Calculated properties

ordered Hf0.25Ti0.75O2 (Cm, #8), neutral V(O) (site 1 of 8), simulation box of 36 atoms; HSE03; calculated largest energy gap near the Fermi level 3.118 eV; calculated ε(lowest unoccupied) − ε(highest occupied) 0.000 eV; largest atomic spin magnetic moment 0.384 Bohr magnetons
Ga2AlAs3 (P3m1, #156), neutral Li(i), simulation box of 36 atoms; PBEsol; calculated largest energy gap near the Fermi level 0.408 eV; calculated ε(lowest unoccupied) − ε(highest occupied) 0.000 eV
GaP (R-3m, #166), neutral P(Ga), biaxial ε∥ = +0.75% on (0001), 28 atoms/cell; PBE0@PBE (remark: doubtful); calculated largest energy gap near the Fermi level 0.916 eV [experiment: undoped GaP (F-43m): band gap 2.26 eV (approximate)]
AlBN2 (P3m1); r2SCAN; calculated largest energy gap near the Fermi level 4.785 eV; calculated ε(lowest unoccupied) − ε(highest occupied) 4.785 eV
MoWS4 (P-6m2); HSE06@PBE; calculated largest energy gap near the Fermi level 1.333 eV; calculated ε(lowest unoccupied) − ε(highest occupied) 1.333 eV [experiment: MoWS4 (alloy, P63/mmc): band gap 1.4 eV (photoluminescence at ambient conditions)]
CdHgZn2S4 (P3m1), neutral Cd-on-Hg antisite, 32-atom cell; HSE06; calculated largest energy gap near the Fermi level 1.997 eV; calculated ε(lowest unoccupied) − ε(highest occupied) 1.997 eV
ordered Ge0.25Si0.75O2 (Cmmm, #65), neutral He(i), simulation box of 24 atoms; HSE06@PBE; calculated largest energy gap near the Fermi level 6.096 eV; calculated ε(lowest unoccupied) − ε(highest occupied) 6.096 eV
ordered W0.5Mo0.5SeTe (P3m1, #156); HSE06@PBE; calculated largest energy gap near the Fermi level 0.912 eV; calculated ε(lowest unoccupied) − ε(highest occupied) 0.912 eV